{"formula": "conversion of SiHF₂(GeH₃) and H₂O₂ to H₂O and SiF₂(OH)(GeH₃) in an aqueous medium", "case": "in pure water, 1 M undissociated molecules, continuum solvation only", "xc": "ωB97M-V/SMD//B3LYP-D4", "remark": "checked against only a few measurements", "Gibbs free energy of reaction at 25 °C [kJ/mol]": -452.6, "electronic reaction energy ΔE [kJ/mol]": -470.2}
{"formula": "the reaction Ir(EtCp)(cod)* → Ir(cyclo[CCH2CH2CHCHCH2CH2CH])(EtCp)* + H* on Ir(211)", "case": "cod: 1,5-cyclooctadiene", "xc": "RPBE//rev-vdW-DF2", "remark": "this method puts whole depositions too far uphill", "reaction energy for separately adsorbed reactants and products [eV]": -1.80}
{"formula": "amorphous In-Ga-Zn oxide (In:Ga:Zn = 1:1:4)", "case": "O atom (bonded to 1 Ga and 3 Zn; 2.95 Å from the defect) at an O vacancy holding one H (charge +1; as H on metal; the missing O was bonded to 4 Zn; nearest metals Zn at 2.0 Å, Zn at 2.0 Å, Zn at 2.0 Å, Zn at 3.0 Å and Zn at 3.4 Å)", "xc": "LAK on r2SCAN geometries", "remark": "such values missed their lab check; a learned potential made the glass", "electric quadrupole coupling constant C_Q of the O-17 nucleus [MHz]": 2.23}
{"formula": "an O vacancy in amorphous In-Ga-Zn oxide (In:Ga:Zn = 10:1:1)", "xc": "HISS", "remark": "a learned potential made the glass; not checked against measurements; leaves out sites that trap nothing; some of its traps are shallow in r2SCAN, and may ionise in a larger cell", "standard deviation of the (+2/0) charge transition level over sites [eV]": 0.46, "standard deviation among sites of the charge-state transition level (+2/0), after any energetically downhill hop in either charge state [eV]": 0.35, "standard deviation over sites of the +2/0 transition level, both charges at one site [eV]": 0.38}
{"formula": "single Co adatom on suspended graphene with a Stone–Wales (55-77) defect", "xc": "rev-vdW-DF2 on r2SCAN+rVV10 geometries", "remark": "the same calculation in r2SCAN+rVV10 missed its lab check", "binding strength at the deepest site, measured from the isolated atom (positive if bound) [eV]": 1.71, "transition-state energy for penetration relative to the free atom [eV]": 0.72, "energy change from an adatom on the pristine sheet to the most stable site [eV]": -0.93, "saddle-point energy for permeation through the sheet, relative to an adatom on the pristine sheet [eV]": 1.50}
{"formula": "fluorinated w-ZnO(101̄0) (11.9 F/nm²)", "case": "reaction Zn* + 2 F* + H2O(g) → Zn vacancy + ZnF(OH)(g) + HF(g) at a top Zn atom (originally bonded to 4 F and 1 O), A = 1.34 nm² per surface cell", "xc": "ωB97M-V//r2SCAN+rVV10", "remark": "r2SCAN+rVV10 missed its lab check on which materials etch; the surface is metastable, as it has a lower form", "overall energy of reaction per atom etched [eV]": 2.97}
{"formula": "B2 IrAl", "measured": "formation enthalpy = -185 kJ/mol (give or take 0.018, by direct synthesis calorimetry)", "xc": "RPBE//rev-vdW-DF2", "formation energy per atom [eV atom⁻¹]": -0.92}
{"formula": "SiCl₂ adsorbed on a bare CoSi₂(111) slab with a Si-Co-Si surface trilayer", "case": "molecular adsorbate, areal density 0.91 nm⁻²", "xc": "vdW-DF2", "shortest bond from adsorbate Si to surface Co [Å]": 2.26}
{"formula": "AlCl₂I(ads) → AlCl₂(ads) + I(ads) on Al-terminated γ-TiAl(110)", "xc": "rev-vdW-DF2", "remark": "the saddle is mainly another motion than the bond's breaking", "d(Al–I) at the transition state for the bond being cleaved [Å]": 2.85, "imaginary frequency of the transition state (magnitude, rigid slab) [cm-1]": 17, "net QTAIM charge on the adsorbate in the transition state [e]": -1.24, "ΔE_ZPE‡ for the forward reaction [eV]": -0.01}
{"formula": "gas-phase reaction C6H5NH2 + cyclo[OSiH2OSiH2OSiH2] → C6H5NHSiH2OSiH2OSiH2OH", "case": "second reactant: a molecular model of a siloxane ring of three Si; surface modeled: silica", "xc": "transition-state theory with Eckart tunneling on PW6B95-D3(BJ)//ωB97X-D3(BJ)", "remark": "not checked against measurements", "log10 of the bimolecular rate constant in cm³/(molecule·s) at 100 °C (high-pressure limit)": -32.4, "log10 of the bimolecular rate constant in cm³/(molecule·s) at 200 °C (high-pressure limit)": -28.7, "log10 of the bimolecular rate constant in cm³/(molecule·s) at 300 °C (high-pressure limit)": -26.4, "log10 of the bimolecular rate constant in cm³/(molecule·s) at 400 °C (high-pressure limit)": -24.7}
{"formula": "shorted MIM capacitor with a wurtzite AlN(0001) dielectric and Ir(001) electrodes", "case": "single-domain film of 8 cation layers, abrupt interfaces, fcc-Ir coherently strained to the film", "xc": "TASK on r2SCAN+rVV10 geometries", "remark": "the same calculation in HSE06 missed its lab check", "E_C − E_F at the interface that the polarisation points away from [eV]": 3.98, "n-type Schottky barrier with polarisation pointing towards the interface [eV]": 4.56, "φ_Bp at the interface where P points from the electrode into the film [eV]": 2.05, "depth of the valence-band maximum below the electrode Fermi level (P toward the interface) [eV]": 1.46}
{"formula": "m-ZrO₂(1̄11), clean before modification, with 5.3 O nm⁻² converted to 2 F each", "case": "A = 1.33 nm² per surface cell", "xc": "r2SCAN+rVV10", "number of broken back bonds per cell": 0.0}
{"formula": "the aqueous cleavage of the Si-O bond of Si(OSiH3)F2-OSiH3 (a cluster model of SiO2) by HF with acetic acid", "case": "3 further explicit waters, etchant at 1 mol/L, its parts already together, associative path", "xc": "ωB97M-V/SMD//B3LYP-D4", "remark": "this method missed its lab check; in ωB97M-V/SMD it lies below a neighboring minimum, so is no barrier from that side", "relative Gibbs energy of TS2 (Si-O cleavage and H transfer, 25 °C, separated reactants = 0) [kJ/mol]": 34.3}
{"formula": "surface reaction SiF* + H* → HF* + Si* on the Si-terminated NbSi₂(101̄2) surface", "xc": "rev-vdW-DF2", "remark": "not checked against measurements", "reaction energy for separately adsorbed reactants and products [eV]": 1.80}
{"formula": "gaseous W(NH2)2(CO)5", "xc": "ωB97X-D3(BJ)", "remark": "a species has a lower, rearranged form", "permanent electric dipole moment (μ) [D]": 0.97}
{"formula": "H/Si(100)-(2×1) (1 H per dimer atom, then H → Cl at 0.8 nm⁻²)", "case": "recoil ejection of SiCl from the surface, whole SiCl group kicked along the outward surface normal, 3 Si–Si bonds to the surface, group's Si atom 1.94 Å below the topmost atom, 1.18 nm² cell, 0 K", "xc": "RPBE on r2SCAN geometries", "remark": "the same calculation in r2SCAN missed its lab check on differences between elements' cohesive energies", "unrelaxed binding energy of SiCl (cost of removal as a neutral unit, all atoms fixed) [eV]": 5.67}
{"formula": "gallium-doped Hf₀.₅Zr₀.₅O₂ in the polar Pca2_1 phase, Ga on 12.5% of cation sites with compensating V_O on 3.12% of O sites", "case": "(111)-oriented film, ε = 0% (biaxial), one Hf₁₄Zr₁₄Ga₄O₆₂ special quasirandom structure, monodomain, x1 along the long cell axis, x3 along P referenced to fluorite", "xc": "r2SCAN+rVV10", "remark": "not checked against measurements", "stiffness coefficient C44 [GPa]": 72, "stiffness coefficient C55 [GPa]": 57, "stiffness coefficient C66 [GPa]": 86}
{"formula": "interstitial oxygen in amorphous indium gallium zinc oxide (In:Ga:Zn = 1:4:1)", "case": "mean across sites", "xc": "DFT (r2SCAN)", "remark": "a learned potential made the glass; not checked against measurements, and a related check on crystals missed; the RPA puts such levels lower in energy", "E_CBM - E(2-/0) [eV]": 1.08}
{"formula": "amorphous InGaZnO₄ with a low mass density of 5.53 g cm⁻³", "case": "O atom (bonded to 3 In and 1 Zn; 3.64 Å from the defect) at an O vacancy (charge 0; the missing O was bonded to 3 In and 1 Zn; nearest metals In at 1.7 Å, Zn at 2.0 Å, In at 2.5 Å, In at 2.9 Å and In at 2.9 Å)", "xc": "LAK on r2SCAN geometries", "remark": "such values missed their lab check; a learned potential made the glass; the sign means little, as η is near 1", "electric quadrupole coupling constant C_Q of the O-17 nucleus [MHz]": 2.05}
{"formula": "an isolated pair of neutral B and W atoms", "case": "lowest electronic state found, relative to the separate atoms", "xc": "scalar-relativistic ωB97M-V", "remark": "not checked against measurements", "V(r = 0.15 Å) [eV]": 10802.6, "V(r = 0.2 Å) [eV]": 5944.9, "V(r = 0.25 Å) [eV]": 3613.7, "V(r = 0.3 Å) [eV]": 2357.4, "V(r = 0.35 Å) [eV]": 1599.9, "V(r = 0.4 Å) [eV]": 1112.4}
{"formula": "3C-SiC", "sg": "F4̄3m, cubic", "case": "Sn_Si center, charge-neutral", "xc": "DFT (r2SCAN)", "isotropic on-site force constant of Sn [eV/Å²]": 25.5}
{"formula": "gaseous SnCl4(thf)", "case": "name: tetrachloro(tetrahydrofuran)tin", "xc": "ωB97X-D3(BJ)", "vibrational zero-point energy [eV]": 3.417}
{"formula": "Si0.5Ge0.5(100)-(2×1), with one H on each dimer atom, after adsorbing 3.3 HF per nm²", "case": "removal of one surface atom as GeF4(g), 1.23 nm² cell", "xc": "HSE06//r2SCAN+rVV10", "remark": "not checked against measurements; a rebuilt layer, which a real surface needn't reach; an upper bound; one random arrangement of the alloy", "E_removal (easiest site found, any ligands from the surface) [eV]": 5.85}
{"formula": "N on As's site in free-standing monolayer arsenene (buckled honeycomb)", "xc": "dielectric-dependent range-separated hybrid r2SCAN", "remark": "a charge is only barely stable; such values missed their lab check", "E(0/+) - E_VBM [eV]": 0.06, "E_CBM - E(0/+) [eV]": 3.02, "vacuum-referenced (+1/0) charge transition level [eV]": -6.23}
{"formula": "amorphous In-Ga-Zn oxide (In:Ga:Zn = 3:1:2)", "case": "O atom (bonded to 3 In and 1 Zn; to 3 In without the defect; 2.92 Å from the defect) at interstitial H (charge -1; as a hydroxyl; nearest metals Ga at 2.4 Å, In at 2.6 Å, Zn at 2.7 Å, In at 2.7 Å and In at 2.9 Å)", "xc": "LAK on r2SCAN geometries", "remark": "such values missed their lab check; a learned potential made the glass; metals trap two of the electrons, and in HSE06 such forms are almost never as stable as charge +1; includes a lasting rearrangement of the glass", "electric quadrupole coupling constant C_Q of the O-17 nucleus [MHz]": 2.45}
{"formula": "Ce-alloyed polar Pca2₁ Hf₀.₅Zr₀.₅O₂ with Ce on 6.25% of cation sites", "case": "(001)-oriented film, ε = 0% (biaxial), one Hf₁₅Zr₁₅Ce₂O₆₄ special quasirandom structure, monodomain, x1 along the long cell axis, x3 along P referenced to fluorite", "xc": "DFT (PBEsol)", "remark": "not checked against measurements", "stiffness coefficient C44 [GPa]": 83, "stiffness coefficient C55 [GPa]": 83, "stiffness coefficient C66 [GPa]": 119}
{"formula": "B in place of one N atom 2.1 Å below the TiN(100) surface", "xc": "rev-vdW-DF2", "height h of B above the top atoms of the bare surface [Å]": -2.11, "Δr(B) relative to the lattice site [Å]": 0.03, "d_min(B–Ti) [Å]": 2.06, "q_Bader(B) [e]": -1.55, "maximum host-atom displacement [Å]": 0.12}
{"formula": "β-Ga₂O₃:Ge (C2/m, [Ge] = 9.5×10²⁰ cm⁻³, on 2.5% of Ga sites)", "case": "r2SCAN cell dimensions of the dopant-free crystal, periodic neutral dopants on 4-coordinate sites with O ligands, local point group m, spin-orbit effects excluded", "xc": "HSE06 on r2SCAN geometries", "remark": "this method missed its lab check; another form is close in energy, and other methods may prefer it", "electron optical effective mass along a from the rigid bands of the pristine host at equal carrier density [m_e]": 0.424, "electron optical effective mass along b from the rigid bands of the pristine host at equal carrier density [m_e]": 0.410, "optical mass for E ⊥ ab in the rigid-band model of the undoped crystal at matched electron density [m_e]": 0.405}
{"formula": "La₅B₂N₆", "sg": "C2/m, monoclinic", "case": "structure optimized with r2SCAN, axes chosen so that a > c > b", "xc": "r2SCAN + SOC + Boltzmann transport with a constant mean free path", "remark": "not checked against measurements", "three-axis-averaged transverse orbital Δρ/ρ(0) at Bℓ = 100 T nm (ℓ the mean free path) [%]": 0.39, "three-axis-averaged transverse orbital Δρ/ρ(0) at Bℓ = 1000 T nm (ℓ the mean free path) [%]": 29, "longitudinal orbital MR ratio [ρ(B) − ρ(0)]/ρ(0) at Bℓ = 100 T nm, three-axis mean [%]": 0.053, "longitudinal orbital MR ratio [ρ(B) − ρ(0)]/ρ(0) at Bℓ = 1000 T nm, three-axis mean [%]": 3.3}
{"formula": "hydrogenated amorphous silicon carbonitride (SiCN:H) with 39% H (modelled as Si36N22C28H54)", "case": "reaction Si-N + CH3OH → Si-OCH3 + H-N of one molecule with one Si-N bond, mean over 3 typical bonds", "xc": "PBE0-D3(BJ) on r2SCAN+rVV10 geometries", "remark": "the same calculation in r2SCAN+rVV10 missed its lab check on reaction energies; the glass is a bond-switching model; at some sites the attacked bond doesn't fully break", "Δ_rE relative to the infinitely separated molecule and glass, negative if exoergic [eV]": 0.95}
{"formula": "vanadium nitride V₂N", "sg": "P3̄1m, trigonal", "case": "W in solid solution, chemical potentials bounded by the elemental phases or spontaneous vacancy formation, competing compounds not considered", "xc": "optB86b-vdW on r2SCAN geometries", "remark": "not checked against measurements; this route is in doubt", "Q_int (equilibrium, V-rich, from the most stable site) [eV]": 6.73, "Q_int (equilibrium, N-rich, from the most stable site) [eV]": 8.37}
{"formula": "wurtzite AlN with 8.33% Be and 8.33% Ge on the cation sublattice", "case": "σ = 0, monodomain, single SQS configuration, Al₄₀Be₄Ge₄N₄₈", "xc": "DFT (PBEsol)", "remark": "the same calculation in r2SCAN+rVV10 missed its lab check", "piezoelectric modulus d33 [pm/V]": 5.7, "piezoelectric modulus d31 [pm/V]": -2.3, "piezoelectric modulus d15 [pm/V]": -2.8, "d33,f (clamped film, along c) [pm/V]": 4.28}